DFT results

La$_2$Ir$_3$CuTl$_4$ (space group P$\bar{4}$m2, no. 115) was studied in LDA, where its calculated band gap equals 0.00 eV. Within PBEsol, post-aragonite CaCO$_3$ (at 2 GPa) (remark: doubtful) is found to have a mean electron effective mass of 1.83 electron masses. V2Se3SH2 (space group Cm) was studied in LDA (remark: doubtful: it includes the strain energy of another functional's geometry), where its formation energy equals -0.75 eV per atom. Within SCAN+rVV10, Rb$_2$SnClBr$_5$ (space group I4mm, no. 107) is found to have a formation energy of -1.59 eV per atom. NiN$_4$H$_6$O$_4$ (space group C2/m, no. 12) (at 4 GPa) was studied in revPBE0, where its calculated smallest direct gap equals 4.322 eV and its median energy of the optical transitions equals 10.82 eV. Ti4WCo (space group Cmmm) was studied in PBEsol, where its density of states within about 0.2 eV of the Fermi level equals 1.476 states/eV per atom, its shear modulus (Hill average) equals 51.74 GPa, its Young's modulus (Hill average) equals 139.5 GPa, its Poisson's ratio (Hill average) equals 0.348, its longitudinal speed of sound in a polycrystal equals 5.246 km/s and its transverse speed of sound in a polycrystal equals 2.531 km/s. cubic BaFeO$_3$ (-1.2% uniaxial strain along [001]) was studied in r2SCAN, where its density equals 6.569 g/cm³, its mean distance to the nearest neighbour equals 2.125 Å, its shortest distance from O to its first shell of neighbours equals 1.947 Å, its longest distance from O to its first shell of neighbours equals 1.978 Å and its mean transverse strain equals 0.399 %. As measured, unstrained BaFeO3 (perovskite type) has a density of 6.303 g/cm³ (X-ray cell volume). Within r2SCAN, RuRhNiCu (space group Cmm2) is found to have a formation energy of 0.30 eV per atom. AlCo5Ni4 (space group P3m1) was studied in SevenNet-0 (machine-learned potential) (remark: without LO-TO splitting), where its highest zone-center phonon frequency equals 404 cm⁻¹. Within BEEF-vdW, Nb$_8$CuNi$_3$Al$_{12}$ (space group R$\bar{3}$m, no. 166) is found to have a density of states within about 0.4 eV of the Fermi level of 0.582 states/eV per atom. MgLi$_2$SnS$_4$ (space group I$\bar{4}$2m, no. 121) was studied in PBEsol, where its volume equals 21.7 Å³ per atom. Within HSE06, CaCoPdGe$_2$ (space group I$\bar{4}$m2, no. 119) is found to have a transverse speed of sound in a polycrystal of 2.532 km/s and an elastic Debye temperature of 319.5 K. Within PBEsol, Pt (space group Im$\bar{3}$m, no. 229) is found to have a volume of 15.2 Å³ per atom. Experiment gives Pt (Fm-3m) a volume of 15.08 Å³/atom (diffraction). C$_{22}$H$_{12}$N$_2$O$_2$S (space group P$\bar{1}$, no. 2) (at 3 GPa) was studied in HSE06+D3(BJ), where its calculated smallest direct gap equals 1.182 eV. Sn$_3$ZnTe$_4$ (space group R$\bar{3}$m, no. 166) was studied in PET-MAD-S 1.6 (machine-learned potential), where its bulk modulus equals 41 GPa. Within r²SCAN+D3(BJ), C$_{12}$H$_{10}$P$_2$Te$_2$ (space group P1, no. 1) (at 2 GPa) is found to have a mean electron effective mass of 2.05 electron masses. Cu2LaO4Sc (space group P-3m1, trigonal) was studied in HSE06, where its bulk modulus equals 119 GPa. Within HSE06, InAl$_6$Sb$_7$ (space group R3, no. 146) (on the lattice of InGa6Sb7) is found to have a calculated band gap of 1.74 eV. CdSn$_4$Se$_5$ (space group I4/mmm, no. 139) was studied in r2SCAN (remark: without LO-TO splitting), where its highest zone-center phonon frequency equals 169 cm⁻¹. Within HSEsol, CdBe$_3$S$_3$Te (space group R3m, no. 160) is found to have a calculated smallest direct gap of 2.164 eV. USi3 (space group Pm-3m) (+0.5% biaxial strain in the (001) plane) was studied in PBEsol, where its density of states within about 0.2 eV of the Fermi level equals 0.779 states/eV per atom, its mean Fermi velocity equals 4.345 10⁵ m/s, its energy relative to the unstrained cell equals 0.733 meV/atom and its mean in-plane stress, positive in tension equals 1.446 GPa. TlGaF$_6$ (space group R$\bar{3}$, no. 148) (+3% biaxial strain in the (0001) plane) was studied in PBEsol (remark: doubtful), where its hole mass (harmonic mean over directions) equals 2.876 m_e. Within PBEsol, CdSn$_4$S$_2$Te$_3$ (space group I4/mmm, no. 139) is found to have a density of states within about 0.2 eV of the Fermi level of 0.251 states/eV per atom. Within MACE-MPA-0 (machine-learned potential), Ti$_3$InO (space group Cmcm, no. 63) is found to have a volume of 14.8 Å³ per atom. Within r2SCAN, Cr$_3$Al$_2$C$_2$ (space group Cmmm, no. 65) (remark: not the ground state) is found to have a net magnetic moment of 0.78 μB per atom. Within r2SCAN, Ta4SnC2Se (space group P-6m2) is found to have a formation energy of -0.52 eV per atom. Within PBEsol, PtAgCuAl (space group Pmmm, no. 47) is found to have a calculated band gap of 0.00 eV. Rb$_2$PbBr$_2$I$_2$ (space group I4/mmm, no. 139) was studied in r2SCAN, where its bulk modulus equals 14 GPa. Within r²SCANh, C8H8O2S2 (space group P-1) is found to have a calculated band gap of 1.94 eV. AuAg$_2$Se$_2$ (space group C2/m, no. 12) was studied in r²SCAN-L (remark: doubtful: it includes the strain energy of another functional's geometry), where its formation energy equals -0.04 eV per atom. Within PBEsol, CsCrAs$_2$S$_7$ (space group C2, no. 5) (remark: not the ground state) is found to have a formation energy of -0.40 eV per atom. RhCo2Ni (space group Pmm2) (+1.5% biaxial strain in the (001) plane) was studied in PBEsol+SOC, where its density of states within about 0.2 eV of the Fermi level equals 1.036 states/eV per atom, its largest spin moment on one atom equals 1.785 μB and its largest orbital moment on one atom, in size equals 0.080 μB.